DFT results

Sn2Ge3S2Te3 (Cm) / DFT-PBEsol / V/N 25.3 A^3/atom
HfPtSi (F-43m) / PET-MAD-S 1.6 (machine-learned potential) / V/N 18.6 A^3/atom; vs lab value: HfPtSi (Pnma): volume = 15.91 Å³/atom (diffraction)
ZnCdS2 (P-4m2), at 1 gigapascals / Stillinger-Weber (force field) / V/N 21.9 A^3/atom
La2Ge2Se (R-3m) / r2SCAN+SOC / V/N 26.1 A^3/atom
ScTe (P63/mmc), at 1.5 GPa / DFT-HSE06 / V/N 24.5 A^3/atom; vs lab value: ScTe (P63/mmc) at ambient pressure: volume = 24.71 Å³/atom (293 K, diffraction)
SnCdSb2 (I-42d) / DFT-HSE06 / V/N 34.7 A^3/atom
MgMoO4 (magnesium molybdate) (C2/c) / DFT-PBEsol / V/N 11.3 A^3/atom; vs lab value: MgMoO4 (C2/m): volume = 13.23 Å³/atom (293 K, diffraction)
ReCaF6 (R-3) / PET-OMat-S (machine-learned potential) / V/N 19.0 A^3/atom
Al4N3P (P-43m) / DFT-r2SCAN / V/N 12.6 A^3/atom
PdPt (P-6m2) / SCAN+rVV10 / V/N 14.7 A^3/atom
H2InI5 (P1) / r2SCAN+D3(BJ) / V/N 36.3 A^3/atom
TlAgTe (Pnma), +1.6% (001) biaxial strain / r2SCAN+rVV10 / V/N 27.9 A^3/atom; vs lab value: unstrained TlAgTe (Pnma): volume = 27.44 Å³/atom (diffraction)